First-principles data

Compound	Symmetry	Case	Theory	Remark	Result	observed
W₈Pt	I4/mmm, no. 139	-	HSE06	-	density of electronic states g(E) within roughly 0.2 eV on either side of the Fermi level 0.556 states/eV per atom	-
CsMg4SbP2	P4/mmm	-	CAM-B3LYP	-	average volume per atom 28 Å³/atom	-
CuPS3	P42/mnm	at 2 GPa	HSE06	-	computed Eg^dir 2.492 eV; orientationally averaged effective hole mass (harmonic average) 1.216 m_e	CuPS3 (P42/mnm) at ambient pressure: band gap 2.2 eV (298 K, UV-vis diffuse reflectance)
TaAgCu	P4/nmm, no. 129	uniaxial [100] strain of -1%	r2SCAN	-	computed energy band gap 0.0 eV	-
Co₂AlSn₂	P3̄m1, no. 164	-	r²SCAN+rVV10	-	average volume per atom 16 Å³/atom	-
carbon	C2/m, no. 12	-	HSE06	-	computed Eg^dir 5.935 eV	C (Fd-3m): smallest direct gap 7.06 eV (extrapolated to 0 K, by spectroscopic ellipsometry, on type IIa diamond, or 7.14 eV by another analysis of the spectra)
InNiF₆	R3̄, no. 148	spins antiparallel between neighbouring (101̄0) planes	r2SCAN	doubtful: the run may have ended in a false, metastable or unconverged electronic or spin state	maximum atom-resolved spin moment 2.201 μB	-
Ni2Cu7Sn3	P3m1	at 20 GPa	LDA	-	density of electronic states g(E) within roughly 0.4 eV on either side of the Fermi level 0.287 states/eV per atom	-
Ni₂Al₃	P6₃/mmc, no. 194	pressurized to 6 GPa	r2SCAN	-	computed energy band gap 0.0 eV	-
Zr₃TiSe₈	Cmmm, no. 65	-	PET-OMat-S (machine-learned potential)	-	average volume per atom 26 Å³/atom	-
C₁₂H₈AgN₅O₃	C2, no. 5	pressurized to 3 GPa	r²SCAN+D3(BJ)	-	lattice parameter a 26.48 Å; unit cell dimension b 6.146 Å; c-axis lattice parameter 3.353 Å; ρ 2.319 g cm⁻³; average nearest-neighbor distance 1.191 Å; shortest H nearest-neighbour distance 1.077 Å	-
Ta₅Ru	C2/m, no. 12	-	WC	doubtful: it includes the strain energy of another functional's geometry	E_f -0.2 eV/atom	-
Sn₂Te	P6₃/mmc, no. 194	-	r2SCAN	doubtful	density of electronic states g(E) within roughly 0.2 eV on either side of the Fermi level 0.589 states/eV per atom	-
Ti₂AgAl₃	P6₃/mmc, no. 194	-	GAM	-	magnetization M 0.1 μB/atom	-
TiCu₂Al₄	R3̄m, no. 166	-	MACE-MPA-0 (machine-learned potential)	without LO-TO splitting	top zone-centre optical mode 323 cm⁻¹	-
Au₂MgSiS₃Se	Cm, no. 8	-	PBEsol+D3(BJ)	-	orientationally averaged effective hole mass (harmonic average) 0.433 m_e	-
C4H12F4O2S2Sn2	P-1	-	LDA	-	computed Eg^dir 3.941 eV	-
zinc dichloride	-	2D sheet, in-plane εxx = εyy = +1.5%	PBEsol	-	lowest zone-center optical phonon frequency (negative if imaginary) 123.8 cm⁻¹	-
Ba4Hf3O10	I4/mmm	-2% uniaxial strain along [001]	PET-OMAD-S (machine-learned potential)	-	strain-induced change in total energy 4.359 meV/atom; longitudinal stress in uniaxial tension (+) or compression (−) -4.720 GPa	-
Sr2Ir2GeSi	P4mm	-	HSE06	-	computed energy band gap 0.0 eV	-
Be₂CuScTe₄	Ama2, no. 40	-	r2SCAN	-	orientationally averaged effective hole mass (harmonic average) 0.870 m_e; configurational energy (I4̄2m ordering taken as zero) 7.074 meV/atom	-
MoRu₄Al₃	Cmmm, no. 65	-	PBEsol	-	E_f -0.5 eV/atom	-
NiAu	Pm-3m	-	LDA	-	average volume per atom 13 Å³/atom	-
CaCu₂O₃	Pmmn, no. 59	uniaxial [100] strain of -1.5%	HISS	-	computed energy band gap 0.0 eV	-
BaSrZr₂O₆	Imm2, no. 44	uniaxial [100] strain of -2%	rSCAN	-	strain-induced change in total energy 4.479 meV/atom; longitudinal stress in uniaxial tension (+) or compression (−) -4.799 GPa	-
CaMnAs	P4/nmm, no. 129	pressurized to 4.5 GPa	r2SCAN	-	magnetization M 1.3 μB/atom	-
Mg2ZrCu	Cmcm	-	r2SCAN	-	E_f 0.0 eV/atom	-
In4BP2Sb3	C2	-	optB88-vdW	-	density of electronic states g(E) within roughly 0.2 eV on either side of the Fermi level 0.428 states/eV per atom	-
C₁₃H₆F₄O₄S	P2₁2₁2₁, no. 19	-	rVV10	-	bulk modulus B0 15 GPa	-
B2 VRu	Pm3̄m, no. 221	uniaxial [111] strain of +1.2%	mBEEF	-	density of electronic states g(E) within roughly 0.2 eV on either side of the Fermi level 1.574 states/eV per atom; mean magnitude of the group velocity on the Fermi surface 3.251 10⁵ m/s; strain-induced change in total energy 1.505 meV/atom; longitudinal stress in uniaxial tension (+) or compression (−) 2.893 GPa	-
AgCu₈	C2/m, no. 12	-	GFN1-xTB (tight binding)	-	average volume per atom 14 Å³/atom	-
IrRh₅Al₈	P2/m, no. 10	ε_biax = +1.5% in the (001) plane, all other strains zero	r2SCAN	doubtful	strain-induced change in total energy 7.901 meV/atom	-